First-principles data

PET-OMat-S (machine-learned potential) gives TiMg (space group Pm-3m) a volume of 19 Å³/atom.

SevenNet-l3i5 (machine-learned potential) gives Mo2W2Ta2As5P (space group Cm) a volume of 17 Å³/atom.

DFT (PBEsol) predicts that CoPtO2 (space group R-3m) has a volume of 10 Å³/atom.

PET-OMAD-S+D3(BJ) (machine-learned potential) predicts that Hf3SeS5 (space group P31m) has a volume of 21 Å³/atom.

DFT (LDA) predicts that In3P2As (space group P3m1) has a volume of 26 Å³/atom.

PBE+D3(BJ) predicts that Sn4S6TeSe (space group Pm) has a volume of 24 Å³/atom.

WC predicts that CuAu-I-type Ga2SbAs has a volume of 26 Å³/atom.

AM05 gives AlBN2 (space group Pmc21) a volume of 8 Å³/atom.

MACE-MPA-0 (machine-learned potential) gives Ta6CN5 (space group Amm2) a volume of 11 Å³/atom.

DFT (r2SCAN) gives CsCdBr3 (space group P63/mmc) a volume of 35 Å³/atom. In experiments on CsCdBr3 (P63mc), the volume is 34.87 Å³/atom (293 K, diffraction).

PET-OMat-S (machine-learned potential) gives SnSiGe2 (space group R3m) a volume of 26 Å³/atom.

DFT (PBEsol) gives GeC (space group P-6m2) a volume of 12 Å³/atom.